Computed values

Experiment gives LaVO4 (P21/c) an optical gap of 3.4 eV (roughly, from a Tauc plot that assumes an indirect gap, at room temperature, by diffuse reflectance, on a polycrystal). Within DSH, tetragonal LaVO₄ is found to have a calculated maximum bandgap in the neighbourhood of the Fermi energy of 6.173 eV and a calculated E_LUMO − E_HOMO of 6.173 eV.
Within optB88-vdW, Ag1 C1 Ru1 Y2 in P4/mmm is found to have a density of states N(E) averaged over approximately E_F ± 0.4 eV of 0.458 states/eV per atom.
The neutral V_{As} defect (site 3 of 3) in As4 La2 Mn1 Pt3 in P-4m2 (relative to the pure elements, supercell of 30 atoms) was studied in r2SCAN+rVV10 (remark: not the ground state; doubtful: it includes the strain energy of another functional's geometry), where its defect formation energy equals 2.63 eV.
Within OFR2, the neutral Niᵢ defect in As4 Ca2 Ni1 Pd3 in P-4m2 (relative to the pure elements, supercell of 30 atoms) (remark: doubtful: it includes the strain energy of another functional's geometry) is found to have a defect formation energy of 0.82 eV.